rhombohedral BiGaTe (R-3m, no. 166) / r2SCAN+rVV10 / incompressibility: 24 GPa
Sc2NbVIr4Sb4 (I-4) / r2SCAN / V/N: 19.9 Å^3/atom
rhombohedral In3Rh4Sb3Te6 (R3, no. 146) / r2SCAN+rVV10 / density: 7.62 g/cm3 / decomposition energy (negative if stable): 67 meV atom⁻¹ / crystal binding energy relative to isolated atoms: 3.87 eV per atom
orthorhombic CSe2(012) surface (Cmce, no. 64) / r2SCAN+rVV10 / surface energy γ: 0.14 J/m²
orthorhombic ordered Ga0.75Al0.25N (Pmn21, no. 31), temperature: 300, mass of: Al, mass: 69.7 / Boltzmann equation in PET-MAD, on a structure that the potential relaxed and DFT didn't, with Al's mass set to 69.7 / MLIP-BTE ⟨κ_l⟩ at 300 K with one element assigned a different mass: 187.51 W m-1 K-1 / maximum directional κ_lat at T = 300 K from the phonon BTE with an ML potential and an artificial mass for one element: 191.67 W m-1 K-1 / phonon thermal conductivity κ_ph in the lowest-κ direction at 300 K, from the Boltzmann equation with an ML potential and a modified mass for one element: 182.28 W m-1 K-1 / MLIP-BTE phonon thermal conductivity anisotropy factor (highest/lowest direction) at 300 K with one element's atomic mass modified: 1.05 / average isotopically pure lattice thermal conductivity at 300 K (BTE, machine-learning potential, atomic mass of one element changed): 234.54 W m-1 K-1 / average phonon linewidth-to-frequency ratio at 300 K from the Boltzmann transport equation using a machine-learned potential with the mass of one element altered: 0.20 %
tetragonal ordered In0.25Ga0.75N (P-4m2, no. 115), temperature: 300 / Boltzmann equation in PET-MAD, on a structure that the potential relaxed and DFT didn't / average κ_L at 300 K (MLIP, BTE): 89.78 W m-1 K-1 / MLIP-BTE lattice thermal conductivity κ_L in the best-conducting direction at 300 K: 103.05 W m-1 K-1 / lowest directional lattice thermal conductivity at 300 K from the Boltzmann transport equation with a machine-learning interatomic potential: 63.24 W m-1 K-1 / κ_ph anisotropy ratio (max/min, 300 K, MLFF + BTE): 1.63 / isotopically pure mean κ_L at 300 K (MLIP, BTE): 103.28 W m-1 K-1 / average phonon linewidth as a percentage of frequency at 300 K from a BTE calculation with a machine learning potential (MLP): 0.20 %; vs measured: In0.25Ga0.75N (alloy, P63mc): thermal conductivity 2.8 W/(m K) (film, 608 nm, 295 K, time-domain thermoreflectance)
tetragonal ordered Zr0.5Ti0.5RuTe (P-4m2, no. 115) / Meep, on r2SCAN with the gap of HSE06 / extinction ratio of the wire grid at 365 nm: 51.9 dB / optical transmission through the wire-grid polarizer (WGP) at 365 nm: 56 %
tetragonal CrBeC2 (I-42d, no. 122) / r2SCAN / incompressibility: 173 GPa
B3ON2F (Pmmn) / r2SCAN+rVV10 / decomposition energy (negative if stable): 41 meV atom⁻¹
trigonal TmYO2BrCl (P3m1, no. 156) / r2SCAN+D4 / heat of formation: -3.40 eV per atom
1T-SiTe2 (P-3m1, no. 164) / optB86b-vdW / V/N: 27.6 Å^3/atom
rhombohedral AlO(OH) (R3m, no. 160) / r2SCAN / heat of formation: -2.48 eV per atom; vs measured: AlO(OH) (boehmite, Cmcm): formation enthalpy -236.2 kcal/mol